Calculated properties

crystal, space group, functional, remark, result, lab value
Rb2HgCoF6, Fm-3m, r²SCAN+U, -, largest atom-resolved magnetic moment 2.62 μB; saturation magnetization 0.00 T; energy gain of the FM state over the most stable alternative spin configuration -9 meV per magnetic atom, -
IrTi6Ge, "Pm-3, no. 200", r2SCAN, the magnetic order is undecided, largest atom-resolved magnetic moment 0.09 μB; saturation magnetization 0.07 T; abs((N_↑ − N_↓)/(N_↑ + N_↓)) at EF 6 %; energy gain of the FM state over the most stable alternative spin configuration 0.0 meV per magnetic atom, -
MnLi2F6, "I4_1/amd, no. 141", r2SCAN, the magnetic order is undecided, largest atom-resolved magnetic moment 2.42 μB; saturation magnetization 0.00 T; energy gain of the FM state over the most stable alternative spin configuration 0.0 meV per magnetic atom, -
NaMnO2, I-42d, r²SCAN+U, -, largest atom-resolved magnetic moment 3.15 μB; saturation magnetization 0.00 T; energy gain of the FM state over the most stable alternative spin configuration -44 meV per magnetic atom, NaMnO2 (C2/m): ordered moment 2.92 μB (for Mn)
ZnMn2GeN4, I-42m, r2SCAN, -, largest atom-resolved magnetic moment 3.34 μB; saturation magnetization 1.00 T; abs((N_↑ − N_↓)/(N_↑ + N_↓)) at EF 100 %; energy gain of the FM state over the most stable alternative spin configuration 13.8 meV per magnetic atom, -
U2NaCl6, "P-3, no. 147", r²SCAN+U, the magnetic order is undecided, largest atom-resolved magnetic moment 3.15 μB; saturation magnetization 0.37 T; abs((N_↑ − N_↓)/(N_↑ + N_↓)) at EF 100 %; energy gain of the FM state over the most stable alternative spin configuration 3 meV per magnetic atom, -
Zr2FeNaF11, "C2/m, no. 12", r2SCAN, -, largest atom-resolved magnetic moment 3.44 μB; saturation magnetization 0.00 T; energy gain of the FM state over the most stable alternative spin configuration -1 meV per magnetic atom, -
FeK3O4, "P2_12_12_1, no. 19", r²SCAN+U, -, largest atom-resolved magnetic moment 2.33 μB; saturation magnetization 0.26 T; energy gain of the FM state over the most stable alternative spin configuration 2 meV per magnetic atom, -
Eu4SrO5, "I4/m, no. 87", r2SCAN, -, largest atom-resolved magnetic moment 6.65 μB; saturation magnetization 2.00 T; abs((N_↑ − N_↓)/(N_↑ + N_↓)) at EF 87 %; energy gain of the FM state over the most stable alternative spin configuration 30 meV per magnetic atom, -
G-phase Ni16Mn6Si7, -, r2SCAN, -, largest atom-resolved magnetic moment 3.91 μB; saturation magnetization 0.00 T; abs((N_↑ − N_↓)/(N_↑ + N_↓)) at EF 0.0 %; energy gain of the FM state over the most stable alternative spin configuration -36 meV per magnetic atom, -
Fe3NaO5, "Cc, no. 9", PBE, -, largest atom-resolved magnetic moment 3.15 μB; saturation magnetization 0.00 T; energy gain of the FM state over the most stable alternative spin configuration -662 meV per magnetic atom, -
MnK2O2, "Immm, no. 71", r2SCAN, -, largest atom-resolved magnetic moment 2.61 μB; saturation magnetization 0.00 T; energy gain of the FM state over the most stable alternative spin configuration -39.7 meV per magnetic atom, -
TiMnAl, Amm2, r2SCAN, the magnetic order is undecided, largest atom-resolved magnetic moment 3.05 μB; saturation magnetization 0.16 T; abs((N_↑ − N_↓)/(N_↑ + N_↓)) at EF 5 %, -
Pd5Co3Fe8, "Pm-3m, no. 221", r2SCAN, -, largest atom-resolved magnetic moment 3.27 μB; saturation magnetization 1.83 T; abs((N_↑ − N_↓)/(N_↑ + N_↓)) at EF 77 %; energy gain of the FM state over the most stable alternative spin configuration 62.6 meV per magnetic atom, -
AuFe2Mn, "P4/nmm, no. 129", r2SCAN, -, largest atom-resolved magnetic moment 3.86 μB; saturation magnetization 0.00 T; abs((N_↑ − N_↓)/(N_↑ + N_↓)) at EF 0.0 %; energy gain of the FM state over the most stable alternative spin configuration -15 meV per magnetic atom, -
Fe3VTi2C, "I4_1/amd, no. 141", r2SCAN, -, largest atom-resolved magnetic moment 2.49 μB; saturation magnetization 0.64 T; abs((N_↑ − N_↓)/(N_↑ + N_↓)) at EF 17 %; energy gain of the FM state over the most stable alternative spin configuration 158.6 meV per magnetic atom, -